Computed values

PBE+D3(BJ) run on ZrSSe in P-3m1 finished: lattice constant a = 3.588 Å, lattice constant c = 12.05 Å, density = 5.001 g/cm³, mean distance to the nearest neighbour = 2.611 Å, mean spacing of the layers = 6.025 Å
GGA-PBE run on InGa6AlN8 in Cm finished: lattice constant a = 21.92 Å, lattice constant b = 3.248 Å, lattice constant c = 5.640 Å
r²SCAN run on YRu3B2 in P6/mmm, lutetium substituting for yttrium (LuY), 16.7% Lu substitution finished: lattice constant a = 5.475 Å, lattice constant c = 3.019 Å, mean distance from the doped site to its 20 nearest neighbours = 3.117 Å, change in volume per atom = -0.262 %
GGA-PBEsol run on YSc5N6 in P2/m, In substituting for Sc (site 1 of 3), 1 in 10 finished: lattice constant a = 5.587 Å, lattice constant b = 3.225 Å, lattice constant c = 7.888 Å, mean distance from the doped site to its 6 nearest neighbours = 2.312 Å, change in volume per atom = 1.146 %
GGA-PBEsol run on Hf2ZrC3 in Immm finished: lattice constant a = 3.276 Å, lattice constant b = 4.633 Å, lattice constant c = 9.830 Å, density = 10.78 g/cm³, mean distance to the nearest neighbour = 2.311 Å, shortest distance between two atoms = 2.309 Å
GGA-PBEsol run on Li5In4 in P-3m1 finished: lattice constant a = 4.712 Å, lattice constant c = 8.774 Å, density = 4.863 g/cm³, mean distance to the nearest neighbour = 2.856 Å, shortest distance between two atoms = 2.816 Å
GGA-PBE run on ordered Ge1.5Si1.5N4 in R3 finished: lattice constant a = 9.473 Å, lattice constant c = 5.817 Å
GGA-PBEsol run on Y3Sc2InN6 in P2/m finished: lattice constant a = 5.745 Å, lattice constant b = 3.333 Å, lattice constant c = 8.151 Å
GGA-PBEsol run on B32 LiZn, lead substituting for zinc (PbZn), 1 in every 16 substituted finished: lattice constant a = 6.125 Å, mean distance from the doped site to its 8 nearest neighbours = 2.779 Å, change in volume per atom = 3.166 %
GGA-PBEsol run on TaMn2Al in Fm-3m finished: lattice constant a = 5.938 Å, density = 10.08 g/cm³, mean distance to the nearest neighbour = 2.571 Å, shortest distance between two atoms = 2.571 Å
r²SCAN+D3(BJ) run on In2Ga2Se3Te in R3m, arsenic substituting for selenium (AsSe) (site 1 of 3), 1 in every 12 substituted finished: lattice constant a = 3.949 Å, lattice constant c = 49.75 Å, mean distance from the doped site to its 3 nearest neighbours = 2.445 Å, change in volume per atom = -1.204 %
GGA-PBEsol run on zirconium carbosulfide MAX phase finished: lattice constant a = 3.386 Å, lattice constant c = 12.11 Å, density = 6.258 g/cm³, mean distance to the nearest neighbour = 2.395 Å, shortest distance between two atoms = 2.308 Å [lab value: a = 3.412, c = 12.145 Å (powder XRD), density = 6.2 g/cm³ (theoretical density from lattice parameters)]